BaAg2SnTe4 in I222 was studied in r²SCAN+rVV10, where its cell volume per atom equals 33.5 Å³ per atom.
Within r²SCAN+rVV10, HfNF in R-3m is found to have a cell volume per atom of 12.7 Å³ per atom.
ZnBe(SeCN)4 in P2_1 was studied in r2SCAN, where its cell volume per atom equals 23.2 Å³ per atom.
In the lab, Li2CaGeO4 (I-42m) shows a volume of 10.89 Å³/atom (diffraction). lithium calcium germanate in I-42m was studied in r2SCAN, where its cell volume per atom equals 10.8 Å³ per atom.
In experiments on Cs2TiF6 (P-3m1), the volume is 18.59 Å³/atom (295 K, diffraction). Within r2SCAN, caesium hexafluorotitanate in P-3m1 is found to have a cell volume per atom of 18.5 Å³ per atom.
LiMnTe2 in P3m1 was studied in r2SCAN, where its cell volume per atom equals 30.5 Å³ per atom.
As measured, MoAl3 (Cm) has a volume of 15.11 Å³/atom (diffraction). MoAl3 in Immm (treated as non-magnetic) was studied in r2SCAN, where its cell volume per atom equals 14.9 Å³ per atom.
Cr2SnS4 in P2/m was studied in r2SCAN, where its cell volume per atom equals 20.3 Å³ per atom.
Sr2CaCl6 in P-62m was studied in r²SCAN+rVV10, where its cell volume per atom equals 23.9 Å³ per atom.
In the lab, Mn3PtN (Pm-3m) shows a volume of 12.53 Å³/atom (diffraction). Within r2SCAN, antiperovskite Mn3PtN in Pm-3m is found to have a cell volume per atom of 12.7 Å³ per atom.
In experiments on AgI (P6mm), the volume is 34.45 Å³/atom (diffraction). Within r²SCAN+rVV10, silver(I) iodide in P6_3/mmc is found to have a cell volume per atom of 28.3 Å³ per atom.
When BaTeO3 (P21/m) is measured, the volume is 18.76 Å³/atom (diffraction). BaTeO3 in R3m was studied in r2SCAN, where its cell volume per atom equals 17.6 Å³ per atom.
BaCa2F6 in Immm was studied in HSE06, where its cell volume per atom equals 15.7 Å³ per atom.
Within r2SCAN, ZrSn2S6 in P-31m is found to have a cell volume per atom of 24.8 Å³ per atom.
Measurements on BiSI (Pnma) find a volume of 29.62 Å³/atom (diffraction). BiSI in Pmmn was studied in r2SCAN, where its cell volume per atom equals 37.8 Å³ per atom.
Within r2SCAN, ThCoP in Pnma is found to have a cell volume per atom of 18.2 Å³ per atom.
ThIrSi in I4_1md was studied in r²SCAN+rVV10, where its cell volume per atom equals 20.8 Å³ per atom.
TiGe2O6 in P4_2/mnm was studied in r2SCAN, where its cell volume per atom equals 9.7 Å³ per atom.
Within r²SCAN+rVV10, Ba2HgO3 in Immm is found to have a cell volume per atom of 18.9 Å³ per atom.
TiSi in Cmcm was studied in r2SCAN, where its cell volume per atom equals 14.8 Å³ per atom.
PbMo2O6 in Fm-3m was studied in PBEsol, where its cell volume per atom equals 13.0 Å³ per atom.
Within r2SCAN, Nd2VO4(PO4) in Pc is found to have a cell volume per atom of 12.8 Å³ per atom.
CsK2Cu3P2 in R-3m was studied in r2SCAN, where its cell volume per atom equals 24.6 Å³ per atom.
When BiI (C2/m) is measured, the volume is 39.78 Å³/atom (diffraction). Within r²SCAN+rVV10, β-bismuth monoiodide in C2/m is found to have a cell volume per atom of 40.5 Å³ per atom.
Within r2SCAN, (H3O)LiSeO4 in Cc is found to have a cell volume per atom of 11.6 Å³ per atom.
Measurements on HfGeTe4 (Cmc21) find a volume of 29.03 Å³/atom (290 K, diffraction). HfGeTe4 in Cmc2_1 was studied in r²SCAN+rVV10, where its cell volume per atom equals 29.7 Å³ per atom.
Within optB86b-vdW, Sn(NH2)Br in Immm is found to have a cell volume per atom of 19.1 Å³ per atom.
Measurements on CaSnSiO5 (C2/c) find a volume of 12.17 Å³/atom (diffraction). Within HSE06, CaSnSiO5 in C2/c is found to have a cell volume per atom of 12.3 Å³ per atom.
Within r²SCAN+rVV10, LiIO2F2 in Cmcm is found to have a cell volume per atom of 12.9 Å³ per atom.
Within r²SCAN+rVV10, BaZn2SnBi in P4/nmm is found to have a cell volume per atom of 26.6 Å³ per atom.
CuC4N3 in Ima2 was studied in r²SCAN+D4, where its cell volume per atom equals 13.6 Å³ per atom.
Rh3InN in Pm-3m was studied in r2SCAN, where its cell volume per atom equals 13.7 Å³ per atom.